Simulation summary

According to hybrid DFT (HSE06), HfNbAg in P4/nmm, No. 129 has a lowest optical-branch frequency at the BZ center (negative for an imaginary mode) of 65.70 1/cm.

At the hybrid DFT (HSE06) level, kesterite-type CZTSe shows a computed VBM–CBM gap of 0.9 eV. Measurements on it find a band gap of 1.0 eV (tetragonal).

At the DFT-PBEsol level, NbWRu6Si4 in I4/mmm, No. 139 (under 4 GPa pressure) shows a volumetric strain of -1.351 %.

At the optB88-vdW level, Zn2RhCu in P4mm, No. 99 shows an E_form of -0.2 eV per atom.

According to r2SCAN+rVV10, base-centered orthorhombic (BCO) NiTi has a density of states within about 0.2 eV of the Fermi energy of 0.480 states/eV per atom and a Fermi velocity averaged over the Fermi surface of 2.754 10⁵ m/s.

At the WC level, Sc2ZnGeN4 in I-4, No. 82 shows a computed lowest direct bandgap of 2.877 eV.

According to hybrid DFT (HSE06), YVO4 in P4/nbm has a computed lowest direct bandgap of 3.743 eV. Experiment gives YVO4 (I41/amd) an optical gap of 3.78 eV (at an unstated temperature, by optical absorption, on a single crystal).

At the hybrid DFT (HSE06) level, Mg4PtAgGe2 in P-6m2, No. 187 shows a computed VBM–CBM gap of 0.0 eV.